First-principles data

crystal  space group  system  experimental value  functional  remark  average volume per atom [A^3/atom]
zinc-blende InP  -  -  volume = 25.27 Å³/atom (diffraction)  GFN1-xTB (tight binding)  -  26.7
ordered Ge0.3Si0.7  R3m  -0.8% biaxial strain parallel to (010)  -  PET-OMAD-S (machine-learned potential)  -  20.5
Zr3Si3P8  P-6  -  -  DFT-PBEsol  -  18.7
NaLiS2  P63/mmc  -1.5% biaxial strain in the (0001) plane  -  PET-OMAD-S (machine-learned potential)  -  18.6
MgSn5O6  P4mm  -  -  vdW-DF-C09  -  17.3
Sc2InN3  I4/mmm  -0.5% biaxial strain parallel to (001)  -  DFT-PBE  -  12.0
monoclinic HfO2  P21/c  -  volume = 11.53 Å³/atom (diffraction)  DFT-PBEsol  doubtful  11.4
SnTiN2  R-3m  P = 15 GPa  -  DFT-PBE  -  11.7
Ge2HfN4  Pm  +1.5% biaxial strain parallel to (010)  -  PET-OMAD-S (machine-learned potential)  -  14.0
NaAgO  F-43m  +2% biaxial strain parallel to (001)  unstrained NaAgO (I-4m2): volume = 17.37 Å³/atom (diffraction)  DFT-PBE  -  15.9
ordered Mg0.5Zn0.5O  R-3m  -  -  PBEsol+U+D4  -  9.4
Ga5AlP6  C222  -  -  PBEsol+D3(BJ)  -  20.1
In2AlAs2Sb  Imm2  -2% uniaxial strain parallel to [001]  -  PET-OMAD-S (machine-learned potential)  -  28.2
ZnCuSn2O6  Cm  -  -  PET-OMat-S (machine-learned potential)  -  13.7
Ce2Li3Ag  R-3m  -  -  DFT-PBEsol  -  20.7
K6Na3MnBi4  P63/mmc  -  -  DFT-PBE  -  36.8
WSiC2  P3m1  -  -  DFT-PBEsol  -  11.4
LaH3  Fm-3m  -  -  DFT-r2SCAN  -  10.8
BiSbS3  R3m  +1.5% uniaxial strain along [1-100]  -  vdW-DF-cx  -  25.0
ZnSiN2  P21/c  -  -  SevenNet-l3i5 (machine-learned potential)  -  11.1
HfSSe  P3m1  P3m1 ordered phase, 25% dissimilar pairs  -  optB88-vdW  -  23.6
HfNbGe2O8  I-4  -  -  DFT-PBE  -  10.5
rhombohedral BiFeO3  R3c  -  volume = 12.47 Å³/atom (295 K, diffraction)  DFT-PBE  -  12.8
ordered Hf0.25Zr0.75N  P-6m2  -2.25% biaxial strain parallel to (0001)  -  DFT-PBEsol  -  11.3
ordered Ge0.25Si0.75  Fmm2  +1% biaxial strain parallel to (100)  -  DFT-PBE  -  22.8
PtCuAl4  P4/mmm  P = 4 GPa  -  PET-MAD-S 1.6 (machine-learned potential)  -  16.1
SnSi2O6  C222  P = 3 GPa  -  DFT-PBEsol  -  15.7
GaAlO3  R3  -  -  DFT-PBEsol  -  9.1
Ta3VS10  Amm2  -  -  PBE+U  -  28.2
W2Mo2Se7Te  P3m1  +3% biaxial strain parallel to (0001)  -  PBE+D3(BJ)  -  21.3
PdAuSn8  C222  -0.75% biaxial strain parallel to (001)  -  PET-OMat-S (machine-learned potential)  -  25.5
Ca2ZrPbO6  P4/mmm  -  -  DFT-PBE  -  14.5